DFT results

We ran TPSS on L10 CuAu (-0.8% uniaxial strain along [110]) and found that its electronic DOS in a window of about ±0.2 eV centered on the Fermi energy is 0.297 states/eV per atom, its strain energy Es is 0.289 meV atom⁻¹ and its stress along the uniaxial loading direction (positive for tension) is -0.647 GPa.
When Li2CdSiS2Se2 (Cc) (-0.75% biaxial strain in the (001) plane) is calculated with HSE12, the calculated smallest direct gap is 3.448 eV.
We ran r²SCAN on C7H6N2S8 (No. 5) (remark: doubtful: a missing or small moment may come from starting with too little spin, or none) and found that its electronic DOS in a window of about ±0.4 eV centered on the Fermi energy is 0.119 states/eV per atom.
When Al2Ba2O5 (No. 71) is calculated with LDA, the calculated bandgap energy is 2.35 eV.
We ran PET-OMat-S (machine-learned potential) on LiHfRhPb (F-43m) and found that its bulk elastic modulus is 118 GPa.
When Zn2In2O5 (No. 164) (on the lattice of Sc2Zn2O5) is calculated with HSE06, the calculated smallest direct gap is 2.579 eV.
When CuBa2H6 (No. 139) is calculated with r²SCAN, the atomic volume is 13.4 Å3/atom.
When Al4CdSb4Se (No. 160) (-2.4% uniaxial strain along [11-20]) is calculated with HSE06, the average Poisson strain is 0.606 %.
When WPd12 (Im-3) is calculated with HSE06, the atomic volume is 15.5 Å3/atom.
When NbZrHf2S8 (No. 156) (-0.8% uniaxial strain along [1-100]) is calculated with r2SCAN+D3(BJ), the electronic DOS in a window of about ±0.4 eV centered on the Fermi energy is 0.213 states/eV per atom, the strain energy Es is 0.673 meV atom⁻¹ and the stress along the uniaxial loading direction (positive for tension) is -1.167 GPa.
When ScYCs2Se4 (No. 164) (on the lattice of Cs2YScS4) is calculated with LDA, the electron effective mass is 0.46 m_0.
We ran WC on ZnCu2Pt2 (No. 166) and found that its electronic DOS in a window of about ±0.2 eV centered on the Fermi energy is 0.450 states/eV per atom.
When InSc3N2 (No. 194) is calculated with PET-OMat-S (machine-learned potential), the arithmetic mean of the Voigt and Reuss shear moduli is 76.92 GPa, the E_VRH is 186.5 GPa, the elastic constant C11 is 244.3 GPa, the elastic constant C12 is 71.58 GPa, the elastic constant C13 is 35.48 GPa and the elastic constant C33 is 207.4 GPa.
We ran PBEsol on CdTiO3 (Pnma) and found that its atomic volume is 10.9 Å3/atom. As measured, CdTiO3 (Pna21) has a volume of 11.03 Å³/atom (diffraction).
When Ta2VScO8 (No. 3) is calculated with SCAN+rVV10, the magnetization M is 0.17 Bohr magnetons per atom.
When Ta11Cr (Cmmm) is calculated with r²SCAN, the atomic volume is 17.6 Å3/atom.